MnPt₃ (space group No. 221) (in the MnCo₃ lattice) was studied in SevenNet-0 (machine-learned potential), where its longitudinal wave velocity of the polycrystalline aggregate equals 4.730 km/s, its aggregate shear-wave velocity VS equals 2.722 km/s and its θD from elastic constants equals 410.8 K.
BaSrMn₂O₆ (space group No. 225) was studied in MACE-MPA-0 (machine-learned potential) (remark: not the ground state), where its longitudinal wave velocity of the polycrystalline aggregate equals 6.027 km/s, its aggregate shear-wave velocity VS equals 3.717 km/s and its θD from elastic constants equals 527.6 K.
HfRu (space group Pm-3m) (on the lattice of HfCo) was studied in DFT (PBEsol), where its longitudinal wave velocity of the polycrystalline aggregate equals 5.630 km/s, its aggregate shear-wave velocity VS equals 2.934 km/s and its θD from elastic constants equals 396.6 K.
Experiment gives NbN (Fm-3m) a Debye temperature of 363 K (calorimetric, heat capacity). Experiment gives NbN (hexagonal epsilon-NbN, P63/mmc) a longitudinal speed of sound of 8.77 km/s (ceramic, 300 K, ultrasonic interferometry) and a transverse speed of sound of 4.91 km/s (ceramic, 300 K, ultrasonic interferometry). delta-niobium nitride was studied in PET-OMat-S (machine-learned potential), where its longitudinal wave velocity of the polycrystalline aggregate equals 6.705 km/s, its aggregate shear-wave velocity VS equals 2.931 km/s and its θD from elastic constants equals 442.3 K.
Within DFT (PBEsol), Al₂PAs (space group No. 8) is found to have a longitudinal wave velocity of the polycrystalline aggregate of 6.663 km/s, an aggregate shear-wave velocity VS of 3.725 km/s and a θD from elastic constants of 442.9 K.
Within SevenNet-0+D3(BJ) (machine-learned potential), MgZnIn₄O₈ (space group No. 216) is found to have a longitudinal wave velocity of the polycrystalline aggregate of 5.735 km/s, an aggregate shear-wave velocity VS of 2.801 km/s and a θD from elastic constants of 398.3 K.
InGaSb₂ (space group No. 46) was studied in PET-MAD-S 1.6 (machine-learned potential), where its longitudinal wave velocity of the polycrystalline aggregate equals 3.692 km/s, its aggregate shear-wave velocity VS equals 2.070 km/s and its θD from elastic constants equals 216.1 K.
Within MACE-MPA-0 (machine-learned potential), MgIn3 (space group Pm-3m) is found to have a longitudinal wave velocity of the polycrystalline aggregate of 2.828 km/s, an aggregate shear-wave velocity VS of 1.222 km/s and a θD from elastic constants of 140.3 K.
MoHg7 (space group Fm-3m) was studied in PET-OMat-S (machine-learned potential), where its longitudinal wave velocity of the polycrystalline aggregate equals 2.664 km/s, its aggregate shear-wave velocity VS equals 1.087 km/s and its θD from elastic constants equals 130.6 K.
Pd₃In (space group No. 221) was studied in DFT (r2SCAN), where its longitudinal wave velocity of the polycrystalline aggregate equals 4.384 km/s, its aggregate shear-wave velocity VS equals 1.935 km/s and its θD from elastic constants equals 258.1 K.
Within CHGNet 0.3.0 (machine-learned potential), MgVO₃ (space group No. 221) is found to have a longitudinal wave velocity of the polycrystalline aggregate of 8.064 km/s, an aggregate shear-wave velocity VS of 3.465 km/s and a θD from elastic constants of 524.6 K.
TaAl₁₂ (space group No. 204) was studied in SevenNet-0 (machine-learned potential), where its longitudinal wave velocity of the polycrystalline aggregate equals 5.574 km/s, its aggregate shear-wave velocity VS equals 2.540 km/s and its θD from elastic constants equals 332.3 K.
L12 TiPt₃ was studied in DFT (PBEsol), where its longitudinal wave velocity of the polycrystalline aggregate equals 4.953 km/s, its aggregate shear-wave velocity VS equals 2.662 km/s and its θD from elastic constants equals 360.4 K.
barium selenide (space group No. 225) (in the BaS lattice) was studied in PET-OMat-S+D3(BJ) (machine-learned potential), where its longitudinal wave velocity of the polycrystalline aggregate equals 4.059 km/s, its aggregate shear-wave velocity VS equals 2.129 km/s and its θD from elastic constants equals 221.9 K.
Al₄PAs₃ (space group No. 38) was studied in DFT (PBEsol), where its longitudinal wave velocity of the polycrystalline aggregate equals 6.197 km/s, its aggregate shear-wave velocity VS equals 3.477 km/s and its θD from elastic constants equals 409.8 K.
cubic perovskite lead metagermanate was studied in vdW-DF2, where its longitudinal wave velocity of the polycrystalline aggregate equals 5.114 km/s, its aggregate shear-wave velocity VS equals 3.071 km/s and its θD from elastic constants equals 429.1 K.
Measurements on Si (Fd-3m) find a longitudinal speed of sound of 8.43 km/s (approximate) and a transverse speed of sound of 5.84 km/s (approximate, anisotropic). Measurements on Si (phase not stated) find a Debye temperature of 625 K (100 to 300 K, calorimetric, chosen to fit specific heat at 100-300 K). Within SCAN, hexagonal diamond silicon is found to have a longitudinal wave velocity of the polycrystalline aggregate of 9.028 km/s, an aggregate shear-wave velocity VS of 5.397 km/s and a θD from elastic constants of 655.5 K.
B₅AlP₄As₂ (space group No. 8) was studied in DFT (PBEsol), where its longitudinal wave velocity of the polycrystalline aggregate equals 8.854 km/s, its aggregate shear-wave velocity VS equals 5.507 km/s and its θD from elastic constants equals 758.0 K.
Within DFT (PBEsol), KMgSb (space group No. 129) (in the KMgBi lattice) (remark: doubtful) is found to have a longitudinal wave velocity of the polycrystalline aggregate of 3.404 km/s, an aggregate shear-wave velocity VS of 2.095 km/s and a θD from elastic constants of 214.9 K.
In the lab, unstrained PbSe (Fm-3m) shows a longitudinal speed of sound of 3200 m/s (300 K, ultrasonic pulse-echo), a transverse speed of sound of 1750 m/s (300 K, ultrasonic pulse-echo) and a Debye temperature of 138 K (200 K, calorimetric). Within PET-MAD-S 1.6 (machine-learned potential), PbSe (space group Fm-3m) (on the lattice of PbS) is found to have a longitudinal wave velocity of the polycrystalline aggregate of 3.506 km/s, an aggregate shear-wave velocity VS of 1.744 km/s and a θD from elastic constants of 194.8 K.
InBaH₃ (space group No. 221) was studied in SevenNet-0 (machine-learned potential), where its longitudinal wave velocity of the polycrystalline aggregate equals 2.671 km/s, its aggregate shear-wave velocity VS equals 0.934 km/s and its θD from elastic constants equals 125.4 K.
L12 Ni3Ge (space group Pm-3m) was studied in PET-OMat-S (machine-learned potential), where its longitudinal wave velocity of the polycrystalline aggregate equals 5.809 km/s, its aggregate shear-wave velocity VS equals 3.106 km/s and its θD from elastic constants equals 459.5 K.
B2 RuTi was studied in SevenNet-l3i5 (machine-learned potential), where its longitudinal wave velocity of the polycrystalline aggregate equals 6.262 km/s, its aggregate shear-wave velocity VS equals 2.829 km/s and its θD from elastic constants equals 388.0 K.
L12 TiNi₃ (space group No. 221) was studied in DFT (PBEsol), where its longitudinal wave velocity of the polycrystalline aggregate equals 6.658 km/s, its aggregate shear-wave velocity VS equals 3.658 km/s and its θD from elastic constants equals 541.3 K.